According to hybrid DFT (HSE06), tetragonal BaGeN$_{2}$ (I-42d) has a computed band gap of 3.69 eV.
At the DFT (r2SCAN) level, Al(SO4)F (I212121, orthorhombic) shows a computed band gap of 6.22 eV.
According to r2SCAN+U, MnZr2Cl6 (P3m1) has a computed band gap of 0.94 eV.
According to hybrid DFT (HSE06), orthorhombic vanadium(III) oxyfluoride (VOF) (Pna2$_{1}$) has a computed band gap of 1.86 eV.
At the hybrid DFT (HSE06) level, rhombohedral Ge$_{2}$SbTe$_{2}$ (R3m) shows a computed band gap of 0.35 eV.
According to r2SCAN+U, monoclinic FeMnO$_{3}$ (C2) has a computed band gap of 1.12 eV.
At the hybrid DFT (HSE06) level, monoclinic LaBr$_{2}$Cl (P2$_{1}$/m) shows a computed band gap of 4.82 eV.
According to DFT (r2SCAN), monoclinic PbTiAs$_{2}$O$_{8}$ (C2/m) has a computed band gap of 2.72 eV.
According to hybrid DFT (HSE06), Sr4N2Se (Cmcm) has a computed band gap of 1.18 eV.
According to hybrid DFT (HSE06), rhombohedral LuHBr$_{2}$ (R3m) has a computed band gap of 4.64 eV.
According to DFT (r2SCAN), orthorhombic calcium strontium orthosilicate (SrCaSiO$_{4}$) (Pnma) has a computed band gap of 5.22 eV.
At the DFT (r2SCAN) level, hexagonal ScCsCl$_{3}$ (P6$_{3}$/mmc) shows a computed band gap of 0.14 eV.
At the DFT (r2SCAN) level, LaZn3As3 (P63/mmc) shows a computed band gap of 0.37 eV.
At the r2SCANh level, orthorhombic Li$_{7}$Ge$_{2}$O$_{6}$F$_{3}$ (Cmc2$_{1}$) shows a computed band gap of 6.88 eV.
At the hybrid DFT (HSE06) level, tetragonal cesium tetraiodoaluminate (CsAlI$_{4}$) (I4$_{1}$/amd) shows a computed band gap of 4.26 eV.
According to hybrid DFT (HSE06), SrI2 (Fm-3m) has a computed band gap of 4.01 eV.
According to hybrid DFT (HSE06), tetragonal InZnLiP$_{2}$ (P-4m2) has a computed band gap of 1.74 eV.
At the r2SCAN+U level, CsFe2F6 (Imma) shows a computed band gap of 0.76 eV.
According to hybrid DFT (HSE06), Tl2SnTe2 (Cm) has a computed band gap of 0.73 eV.
According to DFT (r2SCAN), Sr2MnSbO6 (Fm-3m) has a computed band gap of 0.00 eV.
At the r2SCANh level, monoclinic NbLa$_{2}$KO$_{6}$ (P2$_{1}$/c) shows a computed band gap of 5.03 eV.
According to hybrid DFT (HSE06), tetragonal NbLaK$_{2}$O$_{5}$ (P4/nmm) has a computed band gap of 4.96 eV.
According to hybrid DFT (HSE06), triclinic MnCo$_{3}$F$_{12}$ (P-1) has a computed band gap of 3.25 eV.
At the hybrid DFT (HSE06) level, monoclinic TiCu$_{2}$O$_{3}$ (C2/m) shows a computed band gap of 2.62 eV.
According to DFT (PBE), orthorhombic Li$_{5}$SiN$_{3}$ (C222$_{1}$) has a computed band gap of 3.21 eV.
According to HSEsol, hexagonal Pd$_{3}$Rb$_{2}$S$_{4}$ (P6$_{2}$22) has a computed band gap of 2.39 eV.
At the hybrid DFT (HSE06) level, CaZn2Sb2 (P-3m1) shows a computed band gap of 0.44 eV. Experiment gives CaZn2Sb2 (P-3m1) a band gap of 0.26 eV (polycrystal, thermal gap from the Seebeck maximum).
According to DFT (PBE), tetragonal Ni$_{2}$Ti$_{3}$Mg$_{5}$ (P4/mmm) has a computed band gap of 0.00 eV.
At the hybrid DFT (HSE06) level, orthorhombic CdMg$_{3}$Ba$_{2}$As$_{4}$ (C222) shows a computed band gap of 1.07 eV.
According to r2SCAN+U+rVV10, tetragonal CoAg$_{2}$Br$_{4}$ (I-42m) has a computed band gap of 2.55 eV.
According to DFT (r2SCAN), tetragonal Zn$_{4}$Pt$_{2}$Ir$_{3}$Mg (P4/mmm) has a computed band gap of 0.00 eV.
At the DFT (r2SCAN) level, orthorhombic TcTiPb$_{2}$O$_{6}$ (Pma2) shows a computed band gap of 1.07 eV.